Computed values

Sc<sub>2</sub>O<sub>3</sub> (scandium oxide) (space group R-3m, No. 166)
functional: PBEsol
average volume per atom: 21.4 Å³/atom
expt.: Sc2O3 (Ia-3): volume = 11.80 Å³/atom (diffraction)

ScSi2TaO8 (space group I-4m2)
functional: HSE06
calculated min. direct gap: 5.473 eV

LiNbO3-type NiPbO<sub>3</sub>
functional: PBE+U
highest spin magnetic moment among all atomic sites: 1.760 Bohr magnetons

InGaSeTe (space group P4mm, No. 99)
functional: MACE-MPA-0 (machine-learned potential)
average volume per atom: 24.6 Å³/atom

ordered Mg<sub>0.625</sub>Cd<sub>0.375</sub>S (space group P-4, No. 81), +0.5% uniaxial strain along [100]
functional: WC
strain energy: 0.052 meV/atom
uniaxial stress (tension positive): 0.138 GPa

Ba2S3 (space group I41md), +4.5% uniaxial strain along [001]
functional: PBEsol
mean lateral strain ε<sub>lat</sub>: -1.721 %

Be<sub>2</sub>Zn<sub>3</sub>S<sub>3</sub>Se<sub>2</sub> (space group R3m, No. 160), -2.25% biaxial strain in the (0001) plane
functional: PBEsol
cell length a: 3.636 Å
c-axis lattice parameter: 46.57 Å
crystal density: 4.375 g/cc
mean nearest-neighbour distance: 2.242 Å
shortest S nearest-neighbour distance: 2.188 Å
longest S–neighbour distance in the first coordination sphere: 2.311 Å

Ge3Si7 (space group Imm2), -1.6% biaxial strain in the (001) plane
functional: PBEsol
average volume per atom: 20.4 Å³/atom